Simulation summary

Mg2V2O7 [C2/m, #12] by HSE → volume 12 Å³ per atom [lab value: Mg2V2O7 (P-1): volume 12.13 Å³/atom (diffraction)]
CsO2Cl [Cmcm, #63] by r²SCAN → volume 23 Å³ per atom
Be2SnSiAs4 [I-4, #82] by r²SCAN → volume 21 Å³ per atom
MgRh5Zn4 [P4/mmm] by r²SCAN → volume 14 Å³ per atom
HfTiGe2O8 [Imm2] by r²SCAN → volume 10 Å³ per atom
Ti4CoIr3Ge4 [Pm] by HSE → volume 15 Å³ per atom
Sc4CoRh5Sn4 [Pm, #6] by GGA-PBEsol → volume 18 Å³ per atom
Sr2CdSb2 [Cmc21] by r²SCAN → volume 34 Å³ per atom
SrCa3Si2 [Pmc21, #26] by N12 → volume 27 Å³ per atom
Ba2SrSnO [P4/mmm, #123] by AM05 → volume 30 Å³ per atom
SrCaHfBiO6 [Cm, #8] by r²SCAN → volume 14 Å³ per atom
CsRb4Br5 [Immm, #71] by GGA-PBEsol → volume 41 Å³ per atom
VMoC [P3m1, #156] by MACE-MPA-0 (machine-learned potential) → volume 12 Å³ per atom
SiGe3S8 [P1, #1] by r²SCAN+D3(BJ) → volume 24 Å³ per atom
VCu3Ru5 [Imm2, #44] by MACE-MPA-0 (machine-learned potential) → volume 13 Å³ per atom
Fe2CoNi [Pmmm, #47] by GGA-PBEsol → volume 11 Å³ per atom